First-principles data

According to HSE06, a (100)-oriented surface of CaZnP (space group No. 12) (9.6 Å film) has an E_vac − EF of 3.20 eV. At the r2SCAN level, a (110)-oriented surface of MgYAu2 (space group No. 123) (4.8 Å film) shows a surface formation energy of 0.90 J/m^2. At the PBEsol level, a neutral Pt vacancy (site 3 of 4) in SrPt4ZnSb (space group P-1) (42-atom cell) shows a mean density of states in a window of roughly ±0.4 eV centred on EF of 0.366 states/eV per atom. At the r2SCAN-L level, TiMo5PtAl (space group No. 25) shows an E_form of -0.23 eV per atom. According to PBEsol0, LiAgHgBr4 (space group I-4) has a θD from the mean sound velocity of 105.0 K. At the HSE06 level, the (11-20) surface of Ca4N2BrI (space group R-3m) (5.6 Å film) shows a computed E_gap of 1.31 eV. At the r2SCAN+D3(BJ) level, a neutral Te vacancy (site 1 of 3) in Sb2STe2 (space group P-1) (30-atom cell) shows a mean outward relaxation of the nearest neighbours around the defect of -0.146 Å and a displacement d_max of the most displaced host atom of 0.550 Å. At the r2SCAN level, a (11-20)-cut slab of PdAuCuSn2 (about 9 Å thick (on the ordered crystal's own axes), with Sb for the outermost Sn) shows a mean density of states in a window of roughly ±0.2 eV centred on EF of 0.332 states/eV per atom. At the HSE06 level, a (100)-oriented surface of KCdAs (space group No. 129) (6.8 Å film) shows an electron affinity χ of 2.94 eV. According to LDA, Hf3TaS2Te3Se3 (space group No. 6) has a computed E_gap of 0.00 eV. At the r2SCAN level, a neutral O interstitial in Rh5GaS8 (space group I-4m2) (28-atom cell) shows a mean density of states in a window of roughly ±0.4 eV centred on EF of 0.424 states/eV per atom. According to PBEsol, ordered Sr0.5Ca0.5InAlTe0.5Se3.5 (space group No. 1) has an energy of mixing ΔE_mix (reference states: SrCaIn2Al2Te8 and SrCaIn2Al2Se8, both in space group P422) of 6.976 meV/atom. According to PBEsol, Y8RuCu2 (space group No. 12) (remark: without LO-TO splitting) has a highest Γ-point phonon frequency of 186 cm^-1. At the r2SCAN level, the (110) surface of MgSc4Al5 (space group P4/mmm) (6.7 Å film) shows a surface formation energy of 1.21 J/m^2. According to DD-r2SCANH, a neutral Se-on-Na antisite defect (site 1 of 4) in Na4MgSi2Se6 (space group No. 5) (26-atom cell) (remark: doubtful) has a computed largest gap near EF of 1.516 eV. In experiments on undoped Na4MgSi2Se6 (C2), the band gap is 2.85 eV (UV-vis-NIR diffuse reflectance). According to r2SCAN, a (001)-oriented surface of CaNiIn2 (space group No. 63) (15.0 Å film) has a mean density of states in a window of roughly ±0.2 eV centred on EF of 0.590 states/eV per atom. According to r2SCAN, In at the Al position (site 1 of 3) in TiRu6Al5 (space group No. 12) (1 in 15) has a mean density of states in a window of roughly ±0.4 eV centred on EF of 0.726 states/eV per atom. According to HSE06, a (010)-oriented surface of La3FeAu (space group No. 12) (7.7 Å film) (remark: doubtful: it includes the strain energy of another functional's geometry) has a surface formation energy of 0.95 J/m^2. According to rev-vdW-DF2, a neutral vacant Ba site (3-fold site) in Ba9In4N (space group No. 2) (28-atom cell) has a mean density of states in a window of roughly ±0.4 eV centred on EF of 1.040 states/eV per atom. According to vdW-DF-cx, a neutral vacant In site (site 3 of 7) in ordered In0.875Ga0.125P0.125As0.875 (space group No. 1) (32-atom cell, from the pure elements) (remark: doubtful: it includes the strain energy of another functional's geometry) has an energy of formation of 2.90 eV. According to r2SCAN, a (010)-oriented surface of VWGeSi3 (space group No. 38) (9.0 Å film) (remark: doubtful: it includes the strain energy of another functional's geometry) has a surface formation energy of 2.12 J/m^2. According to r2SCAN+SOC, a (010)-oriented surface of TaW3Mo4 (space group No. 71) (11.2 Å film) has a mean density of states in a window of roughly ±0.2 eV centred on EF of 0.602 states/eV per atom. According to r2SCAN+SOC, a (010)-oriented surface of Sr2AuIn3 (space group No. 8) (9.7 Å film) (remark: doubtful: it includes the strain energy of another functional's geometry) has a surface formation energy of 0.77 J/m^2. At the HSE06 level, the (11-20) surface of TaWC2 (space group P-6m2) (7.4 Å film) shows an E_vac − EF of 4.43 eV. According to LDA, Tl2Cu2HfS4 (space group No. 12) (remark: doubtful) has a direction-averaged hole mass mh (harmonic mean) of 0.745 mₑ. At the HSE06 level, Se at the O position in Ca4NiO6 (space group No. 167) (1 in 24) shows an a-axis length of 9.194 Å, a c lattice constant of 11.33 Å, an average distance from the dopant site to its nearest neighbor of 1.784 Å and a lattice volume change on a per-atom basis of 4.866 %. At the CAM-B3LYP level, Ga2AlN3 (space group No. 9) shows a computed largest gap near EF of 7.116 eV and a computed ε(lowest unoccupied) − ε(highest occupied) of 7.116 eV. Measurements on Ga2AlN3 (alloy, P63mc) find a band gap of 4.09 eV (film, photoluminescence peak). At the HSE12 level, the (010) surface of Fe2Pt2PdNi (space group Cm) (3.8 Å film) shows a net magnetization of 1.50 μB per atom. At the r2SCAN level, Ga at the Al position in Cr3Si-type Nb3Al (25% Ga) shows an a-axis length of 5.178 Å and a lattice volume change on a per-atom basis of -0.365 %. At the r2SCAN+SOC level, Sn substituting for Zr in Zr3Ag3S8 (space group R-3m) (1 in 6) (remark: doubtful: the cells may differ in a second way, such as a distortion that only some of them made, so their differences needn't come from the stated change) shows a mean density of states in a window of roughly ±0.4 eV centred on EF of 0.222 states/eV per atom. At the r2SCAN level, Ti2VSi2 (space group No. 127) shows a computed E_gap of 0.00 eV. At the r2SCAN+D3(BJ)-ATM level, the (101) surface of TiAu2 (space group I4/mmm) (9.5 Å film) shows a surface formation energy of 2.17 J/m^2.